tetragonal Ca2SbF (P4/mmm, No. 123)
functional: RPBE
volume: 26.2 Å³/atom

hexagonal MoNbN2 (P-6m2, No. 187), at 10 GPa
functional: MACE-MPA-0 (machine-learned potential)
volume: 10.2 Å³/atom

CdF2, sheet, +3% biaxial strain in its plane
functional: PBE
remark: doubtful
hole mass (harmonic mean over directions): 3.013 m_e

LiAlFe4Se8 (F-43m), on the lattice of LiAlCo4Se8
functional: WC
density of states within about 0.4 eV of the Fermi level: 0.793 states/eV per atom
spin polarisation near the Fermi level: -66.79 %
largest spin moment on one atom: 1.029 μB

B2 PdMg, +3% uniaxial strain along [001], other dimensions held
functional: r2SCAN
remark: without LO-TO splitting
highest zone-center phonon frequency: 233 cm-1

Rb2KInF6 (Fm-3m), +3.6% biaxial strain in the (001) plane, other dimensions held
functional: PBEsol
mean electron effective mass: 0.56 m_e

tetragonal Ru2CaSrO6 (I-42m, No. 121)
functional: r2SCAN
formation energy: -2.01 eV/atom

rhombohedral Zn3Ca2O5 (R3m, No. 160)
functional: LDA
mean electron effective mass: 0.24 m_e

WMoS2Se2 (P-6m2)
functional: GFN1-xTB (tight binding)
bulk modulus: 54 GPa

trigonal Nb3SnPb2O9 (P-3m1, No. 164)
functional: revTPSS
density of states within about 0.4 eV of the Fermi level: 0.353 states/eV per atom

cubic SrVO3 (Pm-3m), -1% biaxial strain in the (110) plane
functional: PBE
volume: 11.5 Å³/atom
experiment: unstrained SrVO3 (Pm-3m): volume 11.33 Å³/atom (diffraction)

hexagonal CO2 (P63/mmc, No. 194)
functional: PBE
remark: doubtful
hole mass (harmonic mean over directions): 1.138 m_e

tetragonal Ag2NaAsS4 (I-42m, No. 121)
functional: SevenNet-l3i5 (machine-learned potential)
bulk modulus: 35 GPa

6H-SiC (P63mc, No. 186)
functional: PBE+D3
volume: 10.4 Å³/atom
experiment: volume 10.36 Å³/atom (6-layer polytype, diffraction)

cubic BiTl3F6 (Fm-3m, No. 225), at 1 GPa
functional: PBE
calculated band gap: 1.70 eV

monoclinic Sn5In2 (C2/m, No. 12)
functional: PBE
lattice constant a: 4.832 Å
lattice constant b: 4.351 Å
lattice constant c: 18.75 Å
density: 6.947 g/cm³
mean distance to the nearest neighbour: 3.240 Å
β of the conventional cell: 93.69 °